formula & space group & case & method & remark & result & lab value \\
\hline
S1 Se1 Zn2 & P3m1, no. 156 & - & MACE-MPA-0+D3(BJ) (machine-learned potential) & - & energy relative to the R3m phase 3.45 meV atom⁻¹ & - \\
As1 Mg1 P7 Sr4 & Cm, no. 8 & - & DFT-r2SCAN & - & volume 25 Å3/atom & - \\
Al3 Ga3 S3 Se2 Te1 & P31m, no. 157 & +1% biaxial strain parallel to (0001) & DFT (LDA) & - & E_strain 1.573 meV atom⁻¹; average in-plane stress (tensile positive) 1.126 GPa & - \\
MgYNi2Bi2 & P-3m1 & - & r2SCAN+rVV10 & - & calculated E_g 0.0 eV & - \\
Be1 Hg1 Mg2 S3 Te3 Zn2 & P1, no. 1 & - & PET-OMAD-S (machine-learned potential) & - & E_form -0.7 eV atom⁻¹ & - \\
Hf1 Mo1 S8 Sn2 & C2/m, no. 12 & +0.75% biaxial strain parallel to (010) & DFT-PBEsol & - & lowest optical-branch frequency at the BZ center (negative for an imaginary mode) -75.70 cm^-1 & - \\
InBN2 & P-4m2 & +1.5% biaxial strain in the (110) plane & DFT-PBEsol & doubtful: two programs disagree under PBEsol & phonon thermal conductivity along the c-axis at 300 K 27.03 W/m·K & - \\
Na2TlInI4 & P2/m & - & r2SCAN+rVV10 & - & calculated E_g 2.5 eV & - \\
Si & - & - & TPSS & - & calculated E_g 0.7 eV & band gap 1.11 eV (300 K) \\
Sc1 Si1 Ti1 & P4/nmm, no. 129 & - & SCAN & - & D(E) averaged from about 0.2 eV below to about 0.2 eV above E_F 0.754 states/eV per atom & - \\
Ga3 N7 Sc4 & R3m, no. 160 & - & DFT-PBEsol & without LO-TO splitting & highest-frequency Γ mode without LO–TO splitting 671 cm^-1 & - \\
Ba2 O6 Sc1 Ta1 & Amm2, no. 38 & with the lattice vectors of ScPb2TaO6 & sX-LDA & - & calculated E_g 2.5 eV & unstrained Ba2 O6 Sc1 Ta1 (Fm-3m): band gap 4.66 eV (powder, diffuse reflectance) \\
Ni2 Rh1 Y1 & C2/m, no. 12 & - & GAM & - & net spin moment 0.3 μB/atom & - \\
wurtzite LaN & - & - & r2SCANh & - & calculated E_g 2.1 eV & - \\
HgCaC4N4S4 & I-4 & - & AM05+U & - & calculated E_g 2.4 eV & - \\
rhombohedral Sb & - & +1.5% biaxial strain parallel to (10-10) & DFT-HSE06 & without LO-TO splitting & highest-frequency Γ mode without LO–TO splitting 168 cm^-1 & unstrained Sb (R-3m): highest zone-centre phonon 155.8 cm⁻¹ (single crystal, 7 K, femtosecond pump-probe reflectivity) \\